## hexagonal MgSiN2 (space group P-6m2)
SevenNet-l3i5 (machine-learned potential) results
remark: doubtful: it includes the strain energy of another functional's geometry
formation energy: 0.33 eV atom⁻¹

## orthorhombic NbVO4 (space group Cmmm), uniaxial strain ∥ [100]: -1%
CHGNet 0.3.0 (machine-learned potential) results
strain energy per atom: 1.050 meV/atom
σ_uniaxial (tensile > 0): -2.893 GPa

## rhombohedral Hf8O13 (space group R-3), under biaxial strain of -1.6% in the (10-10) plane
PBE0@PBE results
theoretical Eg (direct): 1.919 eV

## tetragonal ZrCoP2 (space group P4/nmm), uniaxial strain ∥ [001]: +3%
LDA results
DOS near EF (about ±0.2 eV): 0.603 states/eV per atom

## HfTiZr2O8 (space group I-42m), +0.75% uniaxial strain along [001]
r²SCAN results
average Poisson strain: -0.129 %

## orthorhombic Al2B2N3P (space group Amm2), using the Ga2B2N3P cell parameters
GGA-PBEsol results
mean nearest-neighbor separation: 1.776 Å
average nearest-neighbor distance at the 4-coordinate Al site: 1.989 Å

## tetragonal Pd3Fe (space group P4/mmm)
GGA-PBEsol results
remark: not the ground state
bulk modulus K: 198 GPa
experiment: Pd3Fe (atomically ordered cubic (Cu3Au type), Pm-3m): bulk modulus = 188 GPa (single crystal, high-pressure single-crystal neutron diffraction)

## tetragonal MoCuKN2 (space group P-4m2)
vdW-DF2 results
mean atomic volume: 17.8 Å³/atom

## monoclinic ScYLa2O6 (space group Pm)
GGA-PBE results
electron effective mass: 0.66 m0

## trigonal BiAuInAg9 (space group P3m1)
AM05 results
remark: doubtful
DOS near EF (about ±0.4 eV): 0.249 states/eV per atom

## rhombohedral NbCrCN (space group R3m)
PET-OMat-S (machine-learned potential) results
VRH shear modulus G: 70.40 GPa
VRH Young's modulus: 193.5 GPa
elastic tensor component C11: 460.6 GPa
elastic tensor component C12: 188.1 GPa
elastic tensor component C13: 166.2 GPa
elastic tensor component C33: 363.4 GPa

## forsterite (Mg2SiO4), +1.6% [100] uniaxial strain, lateral dimensions fixed
rigid-ion Morse (force field) results
strain energy per atom: 1.415 meV/atom
σ_uniaxial (tensile > 0): 2.603 GPa